Crystal & Space group & System & lab value & Functional & Remark & Result \\
\hline
VWSn & No. 139 & (101) face, 6.2 Å thick film & - & r²SCAN & - & surface energy σ 2.2 J/m² \\
Mg$_3$La$_4$Ag & No. 123 & V$_{La}^{×}$ (8-fold site), 32-atom host supercell & - & r²SCAN & - & mean radial displacement of the defect's first coordination shell (positive outward) -0.369 Å; largest atomic shift in the host crystal 0.393 Å \\
orthorhombic lanthanum gallate & No. 62 & C$_{O}$ (site 1 of 2), substituted fraction x = 1/24 & - & PBEsol & doubtful: two programs disagree under PBEsol & highest spin moment of any atom 1.005 Bohr magnetons \\
CsKAgSb & No. 40 & (110) face, 12.8 Å thick film & - & HISS & - & E$_{vac}$ − E$_{VBM}$ 2.8 eV \\
Ga$_7$P$_4$As$_2$Sb & No. 160 & Mg$_{Ga}$ (site 3 of 7), substituted fraction x = 1/21 & - & PBEsol & doubtful: it relaxed to a cell whose proportions differ from the given one's by over 8% & substitution energy 0.0 eV \\
ZnIn2S4 & P63mc & sheet, 1 layer & ZnIn2S4 (hexagonal layered, P63mc): band gap 2.88 eV (few layers, 20 layers, optical absorption) & HSEsol & - & calculated bandgap energy 0.3 eV \\
Ba4MgIn & P4/mmm & (110) surface, 9.0 Å film & - & r²SCAN & - & work function Φ 2.6 eV \\
InAlS2 & C2/m & (110) surface, 5.1 Å film & - & SevenNet-0 (machine-learned potential) & - & surface energy σ 0.1 J/m² \\
LaScB2O6 & R-3 & Ba substituting for La, 1 in 4 & - & r²SCAN & - & unit-cell edge length a 5.014 Å; c 16.65 Å; mean distance between the dopant and its 6 nearest neighbours 2.644 Å; change in cell volume per atom 2.267 % \\
Sc$_3$FeGa$_3$Sn$_2$ & No. 189 & - & - & r²SCAN & - & unit-cell edge length a 6.994 Å; c 4.069 Å; theoretical density 6.139 g/cc; avg. NN distance r$_{NN}$ 2.614 Å; minimum nearest-neighbour distance 2.550 Å \\
ilmenite-type zinc metagermanate & - & - & a = 4.957, c = 13.86 Å (ilmenite type, high-pressure phase) & PBEsol & - & theoretical density 6.229 g/cc; avg. NN distance r$_{NN}$ 1.903 Å; unit-cell edge length a 4.984 Å; c 13.83 Å; Ge–neighbour distance averaged over the 6 closest atoms 1.911 Å \\
Au14CuGe & Amm2 & neutral Cu-on-Au antisite (site 2 of 7), 32-atom cell & - & r²SCAN & - & mean radial displacement of the defect's first coordination shell (positive outward) -0.057 Å; largest atomic shift in the host crystal 0.090 Å \\
ordered CaBiO$_2$I$_{0.25}$Br$_{0.25}$Cl$_{0.5}$ & No. 8 & - & - & PBEsol & - & m$_e$* 0.69 mₑ \\
ordered In$_{0.5}$Ga$_{0.5}$As$_{0.5}$Sb$_{0.5}$ & No. 99 & - & - & LDA & - & N(E) within ~0.2 eV of E$_F$ 0.373 states/eV per atom; mean carrier speed at the Fermi energy 8.019 10⁵ m/s \\
SC16 gallium arsenide & - & Cl$_{As}$, substituted fraction x = 1/16 & - & HSE06 & doubtful: it includes the strain energy of another functional's geometry & substitution energy 0.6 eV \\
Pd$_4$Cu$_3$Sn$_2$ & No. 12 & (100) face, 8.0 Å thick film & - & SevenNet-l3i5 (machine-learned potential) & - & surface energy σ 1.2 J/m² \\
Ag$_3$AuSe$_2$ & No. 155 & (10$\bar{1}$0) face, 4.2 Å thick film & - & r²SCAN & - & EA 3.8 eV \\
La5Ag2Sb & I4/mcm & neutral Ag vacancy, 32-atom cell & - & r²SCAN & - & N(E) within ~0.4 eV of E$_F$ 1.183 states/eV per atom \\
BiSb$_3$Te$_6$ & No. 6 & 2D slab, 1-layer-thick film & - & r2SCAN+D3(BJ) & - & hole eff. mass (directional harmonic avg.) 0.501 mₑ \\
SrRhSn & P4/nmm & (100) surface, 9.0 Å film & - & HSEsol & - & work function Φ 3.2 eV \\
RuLaBa$_{2}$O$_{6}$ & P$\bar{1}$ & - & ordered moment 1.96 μB (powder, for Ru, neutron diffraction) & AM05 & not the ground state; doubtful: the moment doesn't fit the electron count, so bands are partly filled on this k-mesh & highest spin moment of any atom 1.848 Bohr magnetons \\
monoclinic Cu$_2$SiS$_3$ & No. 9 & Bi$_{Si}$, substituted fraction x = 1/6 & - & PBEsol & - & substitution energy 1.9 eV \\
ordered PtS$_{0.5}$Se$_{1.5}$ & - & Al$_{Pt}$ (next to 6 Se) in a sheet, substituted fraction x = 1/12 & - & r2SCAN+rVV10 & doubtful & work function Φ 6.2 eV \\
TaRhP & No. 62 & Sb$_{P}$, substituted fraction x = 1/8 & - & MACE-MPA-0 (machine-learned potential) & - & substitution energy 2.2 eV \\
monoclinic Pt$_3$Si & - & - & - & r2SCAN+SOC & - & N(E) within ~0.4 eV of E$_F$ 0.301 states/eV per atom \\
Cs$_2$PdTe$_2$ & No. 71 & (010) face, 12.3 Å thick film & - & HSEsol+SOC & - & calculated minimum direct band gap 0.995 eV \\
FeCoHfSi$_2$ & No. 119 & Au$_{Co}$, substituted fraction x = 1/5 & - & optPBE-vdW & doubtful: it includes the strain energy of another functional's geometry & substitution energy 1.8 eV \\
chalcopyrite AgAlS2 & I-42d & Pb substituting for Al, 1 in 8 & undoped AgAlS2 (I-42d): band gap 3.13 eV (single crystal, room-temperature gap) & mBJ & - & calculated largest spacing between adjacent energy levels near the Fermi level 1.931 eV; calculated E$_{gap}$ (HOMO-LUMO) 0.414 eV \\
AlB2As3 & I-4m2 & Cd substituting for Al, 1 in 9 & - & PBEsol & - & substitution energy 1.1 eV \\
ordered Ga$_{0.5}$Al$_{0.5}$As & No. 44 & (100) face, 9.3 Å thick film & - & r2SCAN+D3(BJ) & - & surface energy σ 0.6 J/m² \\
ordered K$_{0.4}$Li$_{0.6}$Br & No. 12 & - & - & PBEsol & - & formation energy -1.7 eV atom⁻¹ \\
ordered Mg$_{0.5}$Hg$_{0.5}$Te & No. 122 & (110) face, 9.1 Å thick film & - & r²SCAN & - & surface energy σ 0.3 J/m² \\